Computed values

## PdPtRuV [#47]
RPA@r2SCAN results
formation energy: -0.3 eV/atom

## Ta2GeC [P63/mmc]
PBEsol results
lowest optical phonon at the zone centre (negative if imaginary): 77.68 cm⁻¹
resistivity from phonons at 300 K (in the basal plane): 16.75 μΩ cm
resistivity from phonons at 300 K (along c): 15.43 μΩ cm
electron-phonon coupling constant λ: 0.378
electrons' mean free path at 300 K: 9.077 nm

## Cu2Mo [#123]
rev-vdW-DF2 results
remark: doubtful: it includes the strain energy of another functional's geometry
formation energy: 0.8 eV/atom

## GaBNAs [#187], at 1.5 GPa
HSE06+D3 results
lattice constant a: 3.259 Å
density: 4.511 g/cm³
mean distance to the nearest neighbour: 1.882 Å
shortest distance from As to its first shell of neighbours: 1.882 Å
longest distance from As to its first shell of neighbours: 1.882 Å
change in volume: -6.632 %

## Sn2InNi3 [#191], -1.5% biaxial strain in the (0001) plane
r2SCAN results
volume: 17 Å³/atom

## gallium antimonide [#166]
PET-OMAD-S (machine-learned potential) results
remark: without LO-TO splitting
highest zone-center phonon frequency: 238 cm-1
measured: GaSb (zinc blende, F-43m): highest zone-centre phonon 225.6 cm⁻¹ (Raman scattering)

## Al3Pd2Sc3Si [#189]
HSE06 results
lowest optical phonon at the zone centre (negative if imaginary): 108.1 cm⁻¹

## SnScAgO4 [#82]
MS1 results
volume: 18 Å³/atom

## Sn5S2Se3 [#166]
r2SCAN results
volume: 26 Å³/atom

## CoMn3B2 [Fmm2]
r2SCAN-L results
density of states within about 0.2 eV of the Fermi level: 0.886 states/eV per atom
spin polarisation near the Fermi level: 12.89 %
largest spin moment on one atom: 2.460 μB

## LaLiTe2 [#164]
HSE06 results
calculated band gap: 1.8 eV

## HfLi2Na2O4 [#12]
mBEEF results
remark: doubtful: it includes the strain energy of another functional's geometry
formation energy: -2.6 eV/atom

## MoWSe4 [#8], at 2 GPa
optPBE-vdW results
remark: without LO-TO splitting
highest zone-center phonon frequency: 326 cm-1

## BaMgCu [P4/nmm]
HISS results
volume: 32 Å³/atom

## FeIr3 [Fmmm]
AM05 results
net magnetic moment: 0.7 μB/atom

## Pd2RbCs3H8 [#81]
PBEsol results
bulk modulus: 13 GPa